Computed values

We ran hybrid DFT (HSE06) on Ca3ScNSb2 in Immm (+0.5% uniaxial strain along [010]) and found that its volume is 24 Å³ per atom. We ran DFT-PBEsol on NiPt3 in P4/nmm (on the lattice of IrPt3) and found that its net magnetic moment μ is 0.3 μB per atom. When BaTaO3 in Pm-3m (on the lattice of BaPuO3) is calculated with PBEsol+U, the DOS near E_F (about ±0.2 eV) is 0.325 states/eV per atom. When HgZn4S4Te in Imm2 is calculated with DFT-PBEsol (remark: doubtful: the gap is so narrow that the bands may be crossed or inverted), the theoretical band-gap energy is 0.1 eV. We ran hybrid DFT (HSE06) on Mg4SSe2Te in C222 and found that its theoretical direct band gap is 3.260 eV. As measured, Al2Se3 (wurtzite, P63mc) has a band gap of 3.1 eV (298 K). We ran DFT-PBEsol on Al2Se3 in C2/c (remark: doubtful: the gap is so narrow that the bands may be crossed or inverted) and found that its theoretical direct band gap is 0.475 eV. We ran hybrid DFT (HSE06) on In2HfBr2I4 in C2/m (-1.5% biaxial strain in the (100) plane) and found that its theoretical direct band gap is 2.894 eV, its directionally averaged hole effective mass (harmonic mean) is 0.752 mₑ, its energy relative to the unstrained structure is 1.077 meV atom⁻¹ and its average in-plane normal stress (+ tensile, − compressive) is -0.297 GPa. Experimentally, PdF2 (P42/mnm) has a volume of 13.64 Å³/atom (diffraction). When PdF2 in Pa-3 is calculated with DFT-PBEsol, the volume is 12 Å³ per atom. We ran DFT (r2SCAN) on ZrPb in Cmcm and found that its ρ is 9.976 g cm⁻³, its average nearest-neighbour interatomic distance is 2.996 Å, its lattice parameter a is 4.207 Å, its b-axis lattice constant is 10.99 Å, its c-axis lattice parameter is 4.296 Å and its mean Pb-site bond distance (CN = 9) is 3.125 Å. When Zn2GaMg in Pmma is calculated with DFT-PBEsol, the lowest zone-center optical phonon frequency (negative if imaginary) is 75.32 cm^-1. We ran rVV10 on WSn2S6 in R-3 and found that its G_Hill is 23.10 GPa, its VRH Young's modulus is 57.82 GPa, its C11 is 122.9 GPa, its C12 is 34.26 GPa, its C13 is 17.47 GPa and its C33 is 34.97 GPa. When Co2AgCu in R-3m (spins parallel) is calculated with DFT-PBEsol, the DOS near E_F (about ±0.4 eV) is 1.073 states/eV per atom, the spin polarization ratio near the Fermi energy is -70.94 % and the maximum local spin moment is 1.639 Bohr magnetons.